Formula; Symmetry; System; Method; Remark; Result; experiment
TaNbMo2Co12; #187; +1% biaxial (0001) strain at constant perpendicular cell length; DFT-PBE; -; calculated band gap 0.00 eV; -
MnHg2TeO6; #2; -; PBE+U; -; "lattice constant a 6.990 Å; lattice constant b 7.184 Å; lattice constant c 7.707 Å"; -
MgCd4Se2Te3; #119; -0.75% strain applied along the [110] axis; PET-OMAD-S (machine-learned potential); -; "energy relative to the unstrained cell 0.125 meV/atom; uniaxial stress, positive in tension -0.175 GPa"; -
HgCuAs; #129; at p = 6 GPa; DFT-PBEsol; -; density of states within about 0.2 eV of the Fermi level 0.310 states/eV per atom; -
In2AlGaP3As; #25; at p = 1 GPa; DFT (r2SCAN); -; volume 23.2 Å³/atom; -
Cs3ClBr2; #187; -; DFT-PBE; -; calculated smallest direct gap 4.337 eV; -
FeAsS; P21/c; -; DFT (LDA); doubtful; volume 13.8 Å³/atom; volume 14.62 Å³/atom (diffraction)
NbMoN2; P-3m1; -; DFT-PBEsol; -; density of states within about 0.2 eV of the Fermi level 0.385 states/eV per atom; -
HgTi3; #221; -; MACE-MPA-0 (machine-learned potential); -; lowest optical phonon at the zone centre (negative if imaginary) 114.0 cm⁻¹; -
Ca2PbCl6; P-3m1; -; SevenNet-0 (machine-learned potential); -; elastic constant C44 22.06 GPa; -
BaInAs; #156; -; SevenNet-0+D3(BJ) (machine-learned potential); without LO-TO splitting; highest zone-center phonon 133 cm-1; -
GaAl5N3As3; #156; -; PET-OMat-S (machine-learned potential); -; lowest optical phonon at the zone centre (negative if imaginary) 50.04 cm⁻¹; -
Ni4Zn3Si3; #6; -; SevenNet-0 (machine-learned potential); -; formation energy -0.40 eV/atom; -
TiSiC2; #186; strained +1.12% in shear between [1-100] and [0001]; DFT-PBEsol; -; hole mass (harmonic mean over directions) 0.560 m_e; -
CuAu-ordered CuInS2; -; +2% strain applied along the [100] axis; DFT-PBE; -; energy relative to the unstrained cell 1.643 meV/atom; -
Sr2NbTiO6; I4/m; -; SevenNet-l3i5 (machine-learned potential); without LO-TO splitting; highest zone-center phonon 708 cm-1; -
MgZnO2; #156; [0001] axis strained by -3%, remaining dimensions unchanged; PBE+D3(BJ); -; "energy relative to the unstrained cell 6.222 meV/atom; uniaxial stress, positive in tension -4.908 GPa"; -
RbMgBi; #129; keeping the KMgBi lattice; DFT (r2SCAN); -; bulk modulus 29 GPa; -
Ge2Sb2SeTe4; #8; -; DFT-PBEsol; -; formation energy -0.08 eV/atom; -
monoclinic GaAlO3; #12; (001)-plane biaxial strain: -3%; DFT-PBE; -; calculated smallest direct gap 4.044 eV; GaAlO3 (alloy, R-3c): band gap 6.45 eV (film, XPS energy-loss onset)
Fe7Pt; Im-3m; -; WC; -; magnetic moment 2.19 μB/atom; -
RbNaTiF6; F-43m; -; DFT-PBE; -; "density 2.915 g/cm³; mean distance to the nearest neighbour 2.072 Å; lattice constant a 8.508 Å; mean distance from the Rb site to its 12 nearest neighbours 3.017 Å"; -
Fe3NiB2; #63; -; PET-OMat-S (machine-learned potential); -; bulk modulus 231 GPa; -
SbBiO4; Cmcm; -; DFT-PBEsol; -; volume 14.5 Å³/atom; SbBiO4 (C2/c): volume 12.86 Å³/atom (293 K, diffraction)
Sn4S7Te; #156; (0001)-plane biaxial strain: -1.5%; PBE+D3(BJ); -; volume 23.1 Å³/atom; -
HfZrAs2I2; -; sheet; DFT (r2SCAN); doubtful; ionization potential 4.66 eV; -
Mg2CdZn2Te5; #44; -; DFT (r2SCAN); -; lowest optical phonon at the zone centre (negative if imaginary) 33.34 cm⁻¹; -
Ni; -; FM; WC; -; magnetic moment 0.62 μB/atom; Ni (Fm-3m): saturation moment per atom 0.6 μB (bulk value)
LaAlO3; #140; -1% strain applied along the [001] axis; DFT-PBE; -; "energy relative to the unstrained cell 0.891 meV/atom; uniaxial stress, positive in tension -2.518 GPa"; -
CsCl-type AlRu; -; -; WC; -; "density of states within about 0.2 eV of the Fermi level 0.779 states/eV per atom; mean Fermi velocity 5.661 10⁵ m/s"; -
Co4GeSi3; #146; +1% strain applied along the [0001] axis; DFT-PBEsol; without LO-TO splitting; highest zone-center phonon 426 cm-1; -
4H-Ge; -; -; DFT (r2SCAN); without LO-TO splitting; highest zone-center phonon 297 cm-1; Ge (diamond type, Fd-3m): highest zone-centre phonon 301 cm⁻¹ (Raman scattering)